Calculated properties

Task: estimate the rVV10 result for C10H4Br2N4S4 (P21/c).
Answer: hole mass (harmonic mean over directions) 1.169 m_e

Task: estimate the r²SCAN+D3(BJ) result for C12H14Cl4N4O2Pt (No. 2) (P = 1.5 GPa) (remark: doubtful).
Answer: hole mass (harmonic mean over directions) 4.489 m_e

Task: estimate the r2SCAN result for Ag3Cd2PO6 (No. 12) (remark: doubtful).
Answer: hole mass (harmonic mean over directions) 1.573 m_e

Q: What does optB88-vdW give for Li2Nb2Se3S (No. 156)?
A: The hole mass (harmonic mean over directions) is 0.668 m_e.

Q: What does r2SCAN give for Pb2Mg4SSe5 (No. 156)?
A: The hole mass (harmonic mean over directions) is 1.446 m_e.

Task: estimate the r2SCAN result for germanium-III.
Answer: hole mass (harmonic mean over directions) 0.273 m_e
Measurements on Ge (Fd-3m) find a hole mass of 0.3 m_e (density-of-states).

Q: What does PBEsol+D3 give for CH4N2O (P21212) (at 2 GPa)?
A: The hole mass (harmonic mean over directions) is 3.073 m_e.

Q: What does r2SCAN give for Ba2In2O5 (Ima2) (-1% uniaxial strain along [010]) (remark: doubtful)?
A: The hole mass (harmonic mean over directions) is 0.704 m_e.

Task: estimate the r2SCAN result for SrHgGeSe4 (No. 40).
Answer: hole mass (harmonic mean over directions) 0.625 m_e

Q: What does PBEsol give for HfTi3O8 (No. 8)?
A: The hole mass (harmonic mean over directions) is 2.667 m_e.

Q: What does PBEsol give for YZrNO2 (No. 24) (P = 12 GPa)?
A: The hole mass (harmonic mean over directions) is 1.051 m_e.

Q: What does mBEEF give for InSbF6 (No. 148) (at the lattice parameters of InAsF6) (remark: doubtful)?
A: The hole mass (harmonic mean over directions) is 4.328 m_e.

Q: What does LDA (VWN) give for CsTlIn2Cl4 (No. 10) (remark: doubtful)?
A: The hole mass (harmonic mean over directions) is 1.176 m_e.

Task: estimate the PBEsol result for Ga5InP4Sb2 (No. 25) (remark: doubtful: the gap is so narrow that the bands may be inverted).
Answer: hole mass (harmonic mean over directions) 0.092 m_e

Task: estimate the PBEsol result for barium titanate (BaTiO3) (No. 11).
Answer: hole mass (harmonic mean over directions) 1.650 m_e

Q: What does mBEEF give for Mg6SSeTe4 (No. 156) (shear strain of +3.38% between the [0001] and [11-20] directions)?
A: The hole mass (harmonic mean over directions) is 0.659 m_e.

Q: What does MS0 give for MgAg2SiS2Se2 (No. 5) (remark: doubtful)?
A: The hole mass (harmonic mean over directions) is 1.021 m_e.

Task: estimate the rVV10 result for C6H16O14 (No. 2).
Answer: hole mass (harmonic mean over directions) 1.843 m_e

Q: What does WC give for Ca4Sn2S3O5 (Pm) (-0.5% biaxial strain in the (001) plane) (remark: doubtful)?
A: The hole mass (harmonic mean over directions) is 0.769 m_e.

Task: estimate the PBEsol result for 15R-zinc sulfide (shear strain of +0.75% between the [1-100] and [11-20] directions).
Answer: hole mass (harmonic mean over directions) 0.435 m_e, energy relative to the unstrained cell 0.117 meV/atom and shear stress 0.253 GPa
Measurements on unstrained ZnS (phase not stated) find a hole mass of 0.58 m_e (300 K, zincblende and wurtzite not distinguished).

Task: estimate the PBEsol result for InAl4BN6 (No. 8) (remark: doubtful).
Answer: hole mass (harmonic mean over directions) 0.727 m_e

Q: What does TPSS give for InSc3O6 (No. 8) (at the lattice parameters of InGa3O6)?
A: The hole mass (harmonic mean over directions) is 2.278 m_e.

Q: What does MVS give for Ca3SeTe2 (P-3m1)?
A: The hole mass (harmonic mean over directions) is 0.412 m_e.

Task: estimate the PBEsol result for defect chalcopyrite mercury gallium selenide.
Answer: hole mass (harmonic mean over directions) 0.213 m_e

Task: estimate the r²SCAN-L result for Cu2SO3 (No. 14) (remark: doubtful).
Answer: hole mass (harmonic mean over directions) 4.297 m_e

Q: What does HLE17 give for Na9NTe3 (Pm-3m) (remark: doubtful)?
A: The hole mass (harmonic mean over directions) is 2.000 m_e.

Q: What does r²SCAN+D3(BJ)-ATM+SOC give for CH4N2Se (No. 26) (remark: doubtful)?
A: The hole mass (harmonic mean over directions) is 1.184 m_e.

Task: estimate the r2SCAN result for beta-iron disilicide (-3% biaxial (010) strain at constant perpendicular cell length).
Answer: hole mass (harmonic mean over directions) 0.286 m_e, energy relative to the unstrained cell 34.94 meV/atom and mean in-plane stress, positive in tension -16.44 GPa
Measurements on unstrained FeSi2 (Cmce) find a hole mass of 0.9 m_e (multi-band fit to Udono's measured conductivity).

Q: What does PBEsol+U give for BaPbZr2O6 (No. 38)?
A: The hole mass (harmonic mean over directions) is 0.840 m_e.

Q: What does LMBJ give for CaMg5As4 (No. 164) (biaxial ε_∥ = +1%, (0001) plane)?
A: The hole mass (harmonic mean over directions) is 0.297 m_e.

Q: What does PBEsol give for Cs2Na2HgSb2 (No. 166) (remark: doubtful)?
A: The hole mass (harmonic mean over directions) is 1.078 m_e.

Task: estimate the r2SCAN result for Rb2NaFeBr6 (No. 225) (at the lattice parameters of Cs2NaFeBr6) (remark: doubtful).
Answer: hole mass (harmonic mean over directions) 1.228 m_e